First-principles data

We ran G0W0@r2SCAN on TiTa₂Mo (Immm) and found that its G0W0 quasiparticle lifetime of electrons 2 eV above the Fermi level is 6.5 fs, its electron inelastic mean free path λ at 2 eV in the G0W0 approximation is 3.0 nm, its electron inelastic mean free path λ at 5 eV in the G0W0 approximation is 0.5 nm, its τ_h at 2 eV (G₀W₀) is 3.2 fs and its G0W0 hole inelastic mean free path at 2 eV is 0.9 nm.
We ran r²SCAN on a (011̄2)-oriented surface of Zr₅Al₂C₃ (R3̄m) and found that its specific surface energy is 1.80 J m⁻².
When Mn4Fe2Ga3 (P-3m1) is calculated with r²SCAN, the bulk modulus B is 96 GPa.
We ran HSE06 on Sr₂CuGaO₃S (P4/nmm) and found that its computed bandgap is 2.18 eV. Measurements on it find a band gap of 2.43 eV (powder, diffuse reflectance).
We ran an independent-particle absorption spectrum (r2SCAN+rVV10, shifted to HSE06's gap) on calcite-type indium borate (R3̄c) and found that its computed energy of the absorption threshold above the fundamental gap is 0.52 eV, its optical birefringence at 589 nm is 0.084 and its index of refraction n for 589 nm light is 1.81. As measured, it has a refractive index of 1.8488 (in the basal plane, minimum-deviation prism).
We ran ensemble Monte Carlo (on r2SCAN's valleys corrected by HSE06) on chalcopyrite copper aluminum disulfide and found that its drift velocity of electrons in an electric field of 100 kV/cm is 1.18 10⁷ cm/s.
When Y₂SiSe (I4₁/amd) is calculated with r²SCAN, the r2SCAN BTE mean free path Λ_50 at 50% thermal conductivity accumulation at 300 K is 62.3 nm and the four-phonon scattering rate of heat-carrying phonons normalized to their total rate at 300 K (Boltzmann equation, r2SCAN functional) is 10.8 %.
We ran Meep, on r2SCAN on TbAu₂TlAs₂ (P3̄m1) and found that its extinction ratio of the wire-grid polarizer at 365 nm is 26.9 dB and its transmittance of the wire-grid polarizer at 365 nm is 65 %.